* NiIn₂ [P3̄m1, #164]: WC electronic density of states near the Fermi level (within about 0.2 eV) 0.618 states/eV per atom, mean magnitude of the group velocity on the Fermi surface 5.914 10⁵ m/s
* SrBiS2F, sheet: DFT (LDA) (remark: doubtful: it includes the strain energy of another functional's geometry) formation enthalpy -1.9 eV atom⁻¹
* Al₇PAs₅Sb [R3m, #160]: DFT-PBEsol cell volume per atom 23 Å³ per atom
* niobium diarsenide [Pa3̄, #205]: PET-MAD-S 1.6 (machine-learned potential) E − E(C2/m) 636.7 meV/atom
* Li₂In₂SSe₃ [C2, #5]: DFT (LDA) theoretical density 4.439 g/cm^3, nearest-neighbor distance averaged over all atoms 2.436 Å, length of lattice vector a 12.78 Å, lattice parameter b 5.831 Å, length of lattice vector c 5.741 Å, conventional unit cell angle β 116.3 °
* NbRuCo₃Cu₃ [P4̄m2, #115]: SevenNet-l3i5 (machine-learned potential) bulk modulus B_0 198 GPa
* ZrTiSi₂O₈ [Pm, #6]: DFT-PBEsol calculated min. direct gap 4.266 eV
* ordered Zn₀.₇₅Hg₀.₂₅Se [Pm, #6], -1% (010) biaxial strain: MACE-MPA-0+D3(BJ) (machine-learned potential) strain energy per atom 1.466 meV/atom, average in-plane stress (tensile positive) -0.959 GPa
* SiPCl [P1, #1]: GLLB-SC calculated min. direct gap 1.794 eV
* Mg3SeTe2 [Imm2], +2.25% biaxial strain in the (010) plane: HSE06@PBE calculated min. direct gap 2.891 eV
* Hf₂Zr₃S₇Se₃ [P3m1, #156], -1.5% (0001) biaxial strain: rev-vdW-DF2 strain energy per atom 5.292 meV/atom, average in-plane stress (tensile positive) -2.428 GPa
* Ti4Si3Ge [P2/m], -1.2% biaxial strain in the (001) plane: DFT-PBEsol cell volume per atom 14 Å³ per atom
* CuPt-ordered In₀.₅Ga₀.₅Sb, -2.4% [0001] uniaxial strain: DFT-PBE mean transverse strain ε_trans 0.572 %
* InGaAl₄As₆ [C222, #21], +1.2% (001) biaxial strain: HSE06@PBE calculated min. direct gap 1.780 eV
* silver thioarsenite [R3c, #161], -3.6% (0001) biaxial strain: DFT-PBE cell volume per atom 23 Å³ per atom; vs lab value: unstrained Ag3AsS3 (R3c): volume 20.98 Å³/atom (diffraction)
* WReTe₄ [P6̄m2, #187]: rSCAN (remark: doubtful: it includes the strain energy of another functional's geometry) formation enthalpy 0.0 eV atom⁻¹